crystal & symmetry & system & method & remark & result & measured \\
\hline
rhombohedral GaYN$_2$ & No. 160 & - & DFT (PBEsol) & without LO-TO splitting & maximum zone-center phonon frequency (no LO-TO splitting) 644 cm^-1 & - \\
trigonal CaH$_{12}$O$_6$Br$_2$ & No. 150 & uniaxially strained by +1% along [0001] & vdW-DF-cx & - & directionally averaged hole effective mass (harmonic mean) 1.317 m0 & - \\
NiAs-type manganese selenide & - & uniaxial ε_[1$\bar{1}$00] = +1%, ε$_⊥$ = 0 & DFT (PBE) & - & mean distance to the closest neighbouring atom 2.682 angstrom; shortest Se–neighbor distance in the first coordination shell 2.682 angstrom; d$_{max}$ from Se to its first coordination shell 2.694 angstrom & - \\
trigonal In$_3$GaAl$_2$N$_6$ & No. 156 & uniaxially strained by -2% along [0001] & DFT (PBEsol) & - & electron effective mass 0.11 m0 & - \\
trigonal GST & - & strained +3.6% in shear between [11$\bar{2}$0] and [0001] & PBE0@PBE & doubtful: the k-points may have missed a band edge, or a crossing of bands & computed lowest direct bandgap 1.042 eV & unstrained Ge2Sb2Te5 (hexagonal, P-3m1): optical gap 0.5 eV \\
rhombohedral TaVMoC$_2$ & No. 160 & - & DFT (PBE) & - & electronic density of states near the Fermi level (within about 0.2 eV) 0.657 states/eV per atom; Drude plasma energy ħω_p averaged over directions 5.471 eV; unscreened plasma energy in the basal plane 5.214 eV; intraband plasma frequency ω$_p$ (E ∥ c) 5.951 eV; direction-averaged ρλ 7.901 10⁻¹⁶ Ω m²; bulk resistivity × MFP, basal plane 8.343 10⁻¹⁶ Ω m² & - \\
InAl3As4 & R3m & - & optB88-vdW & - & computed E$_g$ 0.8 eV & - \\
trigonal ordered Hg$_{0.5}$Zn$_{0.5}$S & No. 156 & biaxial ε$_∥$ = +1%, (10$\bar{1}$0) plane & DFT (PBEsol) & - & ΔE vs. the undeformed cell 1.354 meV/atom; half-trace of the in-plane stress tensor (compression negative) 1.034 GPa & - \\
monoclinic ZrCl$_4$ (zirconium tetrachloride) & No. 13 & biaxial ε$_∥$ = +0.75%, (010) plane & PBE+D3(BJ) & without LO-TO splitting & maximum zone-center phonon frequency (no LO-TO splitting) 395 cm^-1 & - \\
monoclinic CuP$_2$ (copper diphosphide) & No. 14 & - & hybrid DFT (HSE06) & - & computed E$_g$ 1.5 eV & band gap 1.55 eV (optical absorption edge at room temperature) \\
rock-salt CrN & Fm-3m & - & SevenNet-0 (machine-learned potential) & not the ground state; without LO-TO splitting & maximum zone-center phonon frequency (no LO-TO splitting) 244 cm^-1 & CrN (Fm-3m): highest zone-centre phonon 403 cm⁻¹ (film, 300 K, far-infrared ellipsometry) \\
monoclinic TaMnGe$_4$ & No. 12 & - & DFT (PBEsol) & - & lattice parameter a 8.850 angstrom; unit-cell parameter b 3.317 angstrom; cell parameter along the c axis 6.482 angstrom; volumetric mass density 9.861 g/cm^3; mean distance to the closest neighbouring atom 2.629 angstrom; conventional unit-cell parameter β 111.3 deg & - \\
CuSe & Fm-3m & - & PBE+D3(BJ) & - & volumetric mass density 7.256 g/cm^3; mean distance to the closest neighbouring atom 2.536 angstrom; lattice parameter a 5.072 angstrom; smallest separation between any copper atom and another atom 2.536 angstrom & CuSe (klockmannite, P63/mmc): density 5.99 g/cm³ (natural mineral) \\
orthorhombic YCuOS & No. 25 & at a pressure of 5 GPa & DFT (PBEsol) & - & lattice parameter a 3.760 angstrom; unit-cell parameter b 4.211 angstrom; cell parameter along the c axis 4.001 angstrom; volumetric mass density 5.256 g/cm^3; mean distance to the closest neighbouring atom 2.131 angstrom; shortest Cu–neighbor distance in the first coordination shell 2.045 angstrom & - \\
monoclinic Hf$_2$TiWN$_4$ & No. 10 & - & DFT (PBE) & - & formation energy per atom -1.3 eV per atom & - \\
tetragonal ordered Sc$_{0.5}$Ga$_{0.5}$N & No. 123 & ε$_{biax}$ = +1% in the (100) plane, all other strains zero & DFT (PBE) & - & computed E$_g$ 0.0 eV & - \\